DFT results

According to WC, a neutral Xe interstitial in Sr3P2 [P-3m1] (30-atom cell) has a calculated largest eigenvalue gap in the neighborhood of the Fermi level of 0.475 eV and a calculated energy gap between occupied and unoccupied states of 0.475 eV.

At the DD-r²SCANH level, Te substituting for I in H4NI [P4/nmm] (1 in 8) (remark: doubtful) shows a calculated largest eigenvalue gap in the neighborhood of the Fermi level of 2.580 eV.

At the r²SCAN+rVV10 level, the neutral point defect V(K) in KAuI₄ [P2₁/c] (24-atom supercell) shows a calculated largest eigenvalue gap in the neighborhood of the Fermi level of 0.569 eV and a calculated energy gap between occupied and unoccupied states of 0.000 eV.

According to HSE06 hybrid DFT, MgCd₂HgS₄ [I4̄2m] has a calculated largest eigenvalue gap in the neighborhood of the Fermi level of 2.174 eV and a calculated energy gap between occupied and unoccupied states of 2.174 eV.

When undoped InN (P63mc) is measured, the band gap is 0.7 eV (300 K, direct). At the HSE06 hybrid DFT level, Nb substituting for In in wurtzite InN [P63mc] (1 in 18) shows a calculated largest eigenvalue gap in the neighborhood of the Fermi level of 0.749 eV and a calculated energy gap between occupied and unoccupied states of 0.000 eV.

At the HSE06 hybrid DFT level, Sn₃Ge₄Si₅ [Pm] shows a calculated largest eigenvalue gap in the neighborhood of the Fermi level of 0.406 eV and a calculated energy gap between occupied and unoccupied states of 0.406 eV.

At the r²SCAN+SOC level, DyAl₃B₄O₁₂ [R32] shows a calculated largest eigenvalue gap in the neighborhood of the Fermi level of 1.451 eV and a calculated energy gap between occupied and unoccupied states of 1.451 eV.

At the mTASK level, Al₃P₂As [P4̄m2] shows a calculated largest eigenvalue gap in the neighborhood of the Fermi level of 2.627 eV and a calculated energy gap between occupied and unoccupied states of 2.627 eV.

At the HSE06 hybrid DFT level, Pb₈S₃Se₃Te₂ [Pm] (remark: doubtful: the cell's symmetry or starting geometry may have kept it from a lower structure) shows a calculated largest eigenvalue gap in the neighborhood of the Fermi level of 0.928 eV and a calculated energy gap between occupied and unoccupied states of 0.928 eV.

At the HSE06 hybrid DFT level, the neutral point defect Cdᵢ in Cd₅B₃O₉Cl [Cm] (36-atom supercell) shows a calculated largest eigenvalue gap in the neighborhood of the Fermi level of 2.153 eV and a calculated energy gap between occupied and unoccupied states of 2.153 eV.

According to HISS, GdInO₃ [P6₃cm] has a calculated largest eigenvalue gap in the neighborhood of the Fermi level of 4.150 eV, a calculated energy gap between occupied and unoccupied states of 4.150 eV and a largest atomic spin magnetic moment of 6.938 μ_B.

Experiment gives MgWO4 (P2/c) a band gap of 4.95 eV (77 K, excitation threshold of thermally stimulated luminescence). At the mBJ level, wolframite-type MgWO₄ shows a calculated largest eigenvalue gap in the neighborhood of the Fermi level of 4.238 eV and a calculated energy gap between occupied and unoccupied states of 4.238 eV.

According to TASK, TaPtAl [F-43m] has a calculated largest eigenvalue gap in the neighborhood of the Fermi level of 1.056 eV and a calculated energy gap between occupied and unoccupied states of 1.056 eV.

At the B3PW91 level, the point defect Br(O) in Ba₂LaRuO₆ [R3̄] (site fraction 1/18) (remark: not the ground state; doubtful: the moment doesn't fit the electron count, so bands are partly filled on this k-mesh) shows a calculated largest eigenvalue gap in the neighborhood of the Fermi level of 1.331 eV, a calculated energy gap between occupied and unoccupied states of 0.000 eV, a total spin moment ms of the cell of 5.5 μ_B and a largest atomic spin magnetic moment of 2.122 μ_B.

As measured, AgGaSe2 (I-42d) has a band gap of 1.8 eV. According to HSE06 hybrid DFT, chalcopyrite AgGaSe₂ has a calculated largest eigenvalue gap in the neighborhood of the Fermi level of 1.406 eV and a calculated energy gap between occupied and unoccupied states of 1.406 eV.

At the r2SCAN meta-GGA level, the neutral point defect V(Ba) in BaMgS₂O₈ [R3̄] (48-atom supercell) shows a calculated largest eigenvalue gap in the neighborhood of the Fermi level of 6.906 eV and a calculated energy gap between occupied and unoccupied states of 0.000 eV.